- VHf4TaC6 (P1), neutral Hf vacancy (site 2 of 4), 36-atom cell: r2SCAN meta-GGA DOS within ~0.4 eV of EF 0.236 states/eV per atom
- Al2BiSbO8 (Cmmm, no. 65), Hg-for-Al substitution, 1/4 substitution: DFT-LDA calculated largest eigenvalue gap in the neighborhood of the Fermi level 0.986 eV, calculated energy separation between the highest filled and lowest empty states 0.000 eV
- Ru3Co2RhAl6 (Cmmm, no. 65): HSE06 hybrid DFT DOS within ~0.4 eV of EF 0.297 states/eV per atom, E_mix (ref. RuCoAl2 and RuRhAl2, both P4/mmm) 6.006 meV/atom
- Sr2Cu2CoO2S2 (I4/mmm, no. 139): HSE12 largest local magnetic moment (spin contribution) 2.622 μ_B [measured: ordered moment 3.8 μB (for Co, 5 K, powder neutron diffraction)]
- YSc3Pt4Ag4 (Cm, no. 8): BEEF-vdW (remark: doubtful: it includes the strain energy of another functional's geometry) E_mix (ref. YPtAg and ScPtAg, both Cmcm) 11.57 meV/atom
- ordered CdS0.6Te0.4 (R3m, no. 160), (11-20) face, 4.3 Å thick film: DFT (PBEsol) EA 3.64 eV
- GaBNP, Zn substituting for Ga in a sheet, 1 in 8: r2SCAN meta-GGA unit-cell edge length a 3.220 angstrom, b-axis length 5.645 angstrom, thickness between the outermost atoms 3.707 angstrom, average bond length at the dopant site (2 nearest neighbors) 1.908 angstrom, areal strain based on area per atom -0.354 %
- Pt7Cu5 (Pmm2, no. 25): MACE-MPA-0 (machine-learned potential) arithmetic mean of the Voigt and Reuss shear moduli 69.94 GPa, modulus of elasticity (Hill average) 188.3 GPa, VRH Poisson's ratio 0.346
- KLiCu2Cl4 (I222, no. 23), (001) face, 12.0 Å thick film: HSE06 hybrid DFT calculated VBM–CBM gap 3.90 eV
- LiMnSb (P4/nmm, no. 129), neutral Li antisite on the Mn site, 24-site supercell: r2SCAN meta-GGA mean radial shift ⟨Δr⟩ of the defect's first neighbours (negative if inward) 0.021 angstrom, largest atomic shift in the host crystal 0.045 angstrom
- MnCoCuNi (Pmmm, no. 47): PBEsol+DMFT largest screened d-shell local moment in the paramagnetic phase 3.242 μ_B, highest instantaneous on-site magnetic moment of the d electrons 3.470 μ_B
- silver tetracyanoborate (P-43m, no. 215), Ga-for-N substitution, 1/16 substitution: HSE06 hybrid DFT substitution energy E_sub 3.84 eV